Computed values

Calculations on mixed-valence perovskite CsAuBr3 (structure relaxed with r2SCAN+rVV10) with G₀W₀@r2SCAN yield a theoretical minimum direct energy gap of 0.95 eV. Experiment gives it a band gap of 1.6 eV.
With GW (G₀W₀@r2SCAN), we obtain for rhombohedral lanthanum oxide fluoride in R-3m a theoretical minimum direct energy gap of 6.56 eV, a bandgap calculated with spin–orbit coupling (SOC) of 6.56 eV and a theoretical minimum direct band gap with spin-orbit coupling of 6.56 eV.
Calculations on chalcopyrite copper indium disulfide in I-42d (using the r²SCAN-relaxed structure) with G₀W₀@r2SCAN, plus r2SCAN's shift by spin-orbit coupling yield a theoretical minimum direct energy gap of 0.97 eV. Experimentally, it has a band gap of 1.53 eV (chalcopyrite, 300 K).
With GW (G₀W₀@r2SCAN), we obtain for wurtzite zinc(II) oxide in P63mc a theoretical minimum direct energy gap of 3.14 eV, a bandgap calculated with spin–orbit coupling (SOC) of 3.12 eV and a theoretical minimum direct band gap with spin-orbit coupling of 3.12 eV. In experiments on ZnO (P63mc), the band gap is 3.44 eV and the band gap is 3.37 eV (300 K).
Calculations on α-lithium iridate in C2/m with DFT (r2SCAN) yield a theoretical minimum direct energy gap of 0.55 eV. Measurements on it find a band gap of 0.34 eV (optical conductivity onset).
Calculations on AlVTe2O8 in P21/c (structure relaxed with r2SCAN+rVV10) with G₀W₀@HSE06 yield a theoretical minimum direct energy gap of 4.77 eV. Experiment gives it a band gap of 2.9 eV (UV-vis diffuse reflectance).
With hybrid DFT (HSE06), we obtain for Cs2DyPu2S6 in C2/m (remark: 4f levels left out) a theoretical minimum direct energy gap of 0.48 eV.
Calculations on Ag2GeTeS2 in Imm2 with GW (G₀W₀@r2SCAN) yield a theoretical minimum direct energy gap of 1.15 eV, a bandgap calculated with spin–orbit coupling (SOC) of 1.17 eV and a theoretical minimum direct band gap with spin-orbit coupling of 1.17 eV.
Calculations on cubic ruthenium diselenide (using the r²SCAN-relaxed structure) with G₀W₀@r2SCAN, plus r2SCAN's shift by spin-orbit coupling yield a theoretical minimum direct energy gap of 0.93 eV.
With hybrid DFT (HSE06), we obtain for LuTa6Cl18 in R-3 a theoretical minimum direct energy gap of 0.71 eV and a bandgap calculated with spin–orbit coupling (SOC) of 0.68 eV.
Calculations on Cu2ZnGeSe2S2 in Fmm2 with GW (G₀W₀@r2SCAN) yield a theoretical minimum direct energy gap of 1.11 eV, a bandgap calculated with spin–orbit coupling (SOC) of 1.10 eV and a theoretical minimum direct band gap with spin-orbit coupling of 1.10 eV. As measured, Cu2ZnGeSe2S2 (alloy, I-4) has a band gap of 1.69 eV (film, external quantum efficiency edge).
Calculations on 3R beta-CuSCN in R3m with GW (G₀W₀@r2SCAN) yield a theoretical minimum direct energy gap of 4.06 eV, a bandgap calculated with spin–orbit coupling (SOC) of 3.88 eV and a theoretical minimum direct band gap with spin-orbit coupling of 4.04 eV. When CuSCN (R3m) is measured, the band gap is 3.6 eV (beta, hexagonal (rhombohedral), powder, UV-visible absorption). When CuSCN (rhombohedral beta-CuSCN, R3m) is measured, the smallest direct gap is 3.84 eV (film, UV-vis absorption).
With GW (G₀W₀@r2SCAN), we obtain for RhSbP in P21/c a theoretical minimum direct energy gap of 0.70 eV, a bandgap calculated with spin–orbit coupling (SOC) of 0.61 eV and a theoretical minimum direct band gap with spin-orbit coupling of 0.65 eV.
Calculations on Ti3O5(OH)2 (trititanic acid) in C2/m (structure relaxed with r2SCAN+rVV10) with G₀W₀@HSE06 yield a theoretical minimum direct energy gap of 5.54 eV. In the lab, Ti3O5(OH)2 (layered trititanate, C2/m) shows a band gap of 3.65 eV (nanostructure, UV-vis diffuse reflectance).
With GW (G₀W₀@r2SCAN), we obtain for Sr2Cu2ZnO2S2 in I4/mmm a theoretical minimum direct energy gap of 2.55 eV, a bandgap calculated with spin–orbit coupling (SOC) of 2.54 eV and a theoretical minimum direct band gap with spin-orbit coupling of 2.54 eV. In the lab, it shows a band gap of 2.7 eV.
With GW (G₀W₀@r2SCAN), we obtain for Cu2MgO4 in I41/a a theoretical minimum direct energy gap of 1.69 eV, a bandgap calculated with spin–orbit coupling (SOC) of 1.60 eV and a theoretical minimum direct band gap with spin-orbit coupling of 1.69 eV.